DFT results

compound  symmetry  system  theory  volume per atom [Å3/atom]  lab value
ditantalum silicide  P4/nmm  -  DFT (PBE)  16.7  -
RbFe2Ni3As2  R-3m  -  r2SCAN meta-GGA  17.1  -
BaTbAgS3  C2/m  -  r2SCAN meta-GGA  24.9  -
Na2ZnSiO4  I-4  -  HSE06 hybrid DFT  12.5  Na2ZnSiO4 (Pc): volume 12.51 Å³/atom (diffraction)
TiCuCl6  P-42_1m  -  r²SCAN+U+rVV10  26.9  -
ReZrBa2O6  Fm-3m  -  PBE0  13.9  -
KCu2F6  I41/amd  -  r2SCAN meta-GGA  14.2  -
calcium fluosilicate  R-3  -  HSE06 hybrid DFT  15.2  -
Sr3Cr2Re2O12  P-4m2  -  r2SCAN meta-GGA  12.1  -
Na2ZnWO5  P4/nmm  -  r2SCAN meta-GGA  13.4  -
manganese aluminum  P4/mmm  without spin polarization  r2SCAN meta-GGA  12.1  -
tribarium dinitride  R-3c  -  r2SCAN meta-GGA  26.5  -
caesium hexachloroantimonate  C2/c  without spin polarization  DFT (PBE)  34.5  -
Na3LiRe4O16  P-1  -  HSE06 hybrid DFT  16.9  -
calcium zinc oxysulfide  P6_3mc  -  r²SCANh  17.3  -
K6C2O8  C2  without spin polarization  r2SCAN meta-GGA  17.3  -